Calculated properties

GGA-PBEsol predicts that CoKO₂ [P6₃/mmc] has an elastic stiffness coefficient c13 of 72.30 GPa, an elastic stiffness coefficient c33 of 252.0 GPa, an elastic stiffness coefficient c44 of 67.53 GPa, a ν_VRH of 0.256, an isotropic aggregate VP of 7.176 km s⁻¹ and an aggregate shear-wave velocity VS of 4.110 km s⁻¹.
HSE gives Lu₂Si₂O₇ (lutetium disilicate) [C2/m] (sheared by +3.38% between the [001] and [010] axes) a theoretical Eg^dir of 6.493 eV, an E_strained − E_unstrained of 3.613 meV atom⁻¹ and a τ_shear of 2.714 GPa. Experiment gives unstrained Lu2Si2O7 (C2/m) an optical gap of 7.15 eV (10 K, exciton peak in synchrotron VUV luminescence excitation).
r²SCAN predicts that SnCa₂Sr₄GeSe₈ [C2/m] (sheared by +3.6% between the [001] and [010] axes) (remark: doubtful) has a hole effective mass mh* harmonically averaged over directions of 0.766 mₑ.
HSE gives IrTa₄ [I4/m] an elastic stiffness coefficient c33 of 348.6 GPa, an elastic stiffness coefficient c44 of 78.82 GPa, a ν_VRH of 0.343, an isotropic aggregate VP of 4.478 km s⁻¹, an aggregate shear-wave velocity VS of 2.189 km s⁻¹ and a θD from the mean sound velocity of 284.4 K.
OFR2 predicts that Hf₂La₂O₅Se₂ [I4/mmm] has a photon energy at which the absorption coefficient reaches 10 μm⁻¹ of 3.531 eV, an optical reflectivity at a wavelength of 589 nm of 19.69 %, a real part of the complex refractive index at 589 nm of 2.595, an extinction coefficient at 589 nm of 0.003, a real part of the complex refractive index at 193 nm of 2.532 and an extinction coefficient at 193 nm of 1.780.
r²SCAN predicts that IrMn₅ [Cmmm] has a N(E) within ~0.4 eV of EF of 0.642 states/eV per atom, a modulus of rigidity (Hill average) of 71.45 GPa, a VRH Young's modulus of 174.9 GPa, a highest spin moment of any atom of 3.857 μB, a ν_VRH of 0.224 and an isotropic aggregate VP of 4.692 km s⁻¹.
HSE06+D3(BJ) predicts that PdGeTe₄ [P2/m] has a theoretical band-gap energy of 0.00 eV.
TPSS gives Ga₂In₅SbN₈ [P3m1] (lattice parameters set to In₅Ga₂AlN₈ values) a N(E) within ~0.4 eV of EF of 0.127 states/eV per atom.
GGA-PBEsol predicts that ZnHgSSe [R3m] (biaxially strained by -1.5% in the (0001) plane) has an E_strained − E_unstrained of 3.321 meV atom⁻¹ and a direction-averaged in-plane stress σip (positive for tension) of -1.422 GPa.
HSE gives Sr2CoNbO6 [Fm-3m] a theoretical band-gap energy of 3.69 eV.
LDA gives SnTiLi₈O₈ [Amm2] (remark: doubtful: it includes the strain energy of another functional's geometry) a ΔEf of -2.36 eV per atom.
GGA-PBEsol gives GaAlAg₂S₄ [I-42m] a ΔEf of -0.61 eV per atom.
r²SCAN predicts that ZnSr₂O₂Cl₂ [C2/m] has an average volume per atom of 20.4 Å^3/atom.
r²SCAN predicts that Sr2VSe4 [I4/mmm] has an average volume per atom of 26.5 Å^3/atom.
HSE gives AgAuIn4 [Ama2] (remark: doubtful: it includes the strain energy of another functional's geometry) an energy relative to the P-6m2 ordering of -3.042 meV atom⁻¹.
BEEF-vdW predicts that RhTi₈ [I4/mmm] has a N(E) within ~0.2 eV of EF of 1.822 states/eV per atom.
LDA gives InAuPd₄ [C2/m] a theoretical band-gap energy of 0.00 eV.
PET-OMAD-S+D3(BJ) (machine-learned potential) predicts that Al₂Ca₂Se₃Te₂ [P-3m1] has a ΔEf of -1.16 eV per atom.
rev-vdW-DF2 gives WSn3S3Se5 [Pm] a ΔEf of -0.38 eV per atom.
r²SCAN gives hexacelsian (barium aluminum silicate) [P-3] a ΔEf of -3.32 eV per atom. Experiment gives BaAl2Si2O8 (phase not stated) a formation enthalpy of -4222.1 kJ/mol, or -3.3661 eV/atom (298 K).
GGA-PBEsol gives ZnPd₄Fe [P4/mmm] (sheared by +2.4% between the [110] and [001] axes) (remark: not the ground state) a net spin moment of 0.00 μB per atom.
HSE predicts that IrCuNi2Al4 [R-3m] has an average volume per atom of 12.6 Å^3/atom.
rev-vdW-DF2 predicts that 1T-zirconium(IV) telluride [P-3m1] (ε_[1-100] = +1.6%, uniaxial) has an average volume per atom of 30.2 Å^3/atom.
SevenNet-0 (machine-learned potential) predicts that GaFeMn₁₄ [Amm2] has an average volume per atom of 11.0 Å^3/atom.
r2SCAN+D3(BJ) gives C12H12O4 [C2/m] (at 1.5 GPa) a lowest q = 0 optical phonon frequency ν_opt (minus sign if imaginary) of 36.91 1/cm.
HSE06+D3 predicts that C₁₈H₄Cl₄N₄S₄ [P-1] has a theoretical band-gap energy of 2.01 eV.
GGA-PBEsol gives Sc₅Sb₄Se [I4/m] an average volume per atom of 23.5 Å^3/atom.
r²SCAN gives GaCl₂ (gallium(II) chloride) [Cm] (remark: doubtful) an electron effective mass of 1.44 mₑ.
MACE-MPA-0 (machine-learned potential) gives Ba3SrMn2O6 [C2] (remark: without LO-TO splitting) a highest optical phonon frequency at Γ of 452 1/cm.
r²SCAN gives NiSr₃N₂O [P4/mmm] (biaxially strained by +0.75% in the (001) plane) a net spin moment of 0.00 μB per atom.
optB88-vdW gives CSe2 [P42/mnm] (at 0.5 GPa) an average volume per atom of 28.6 Å^3/atom.
r²SCAN predicts that Y₄Ge₃ [I-43d] (under 1.5 GPa) has an optical reflectivity at a wavelength of 589 nm of 47.17 %, a real part of the complex refractive index at 589 nm of 3.122, an extinction coefficient at 589 nm of 2.578, a real part of the complex refractive index at 193 nm of 1.744 and an extinction coefficient at 193 nm of 2.229.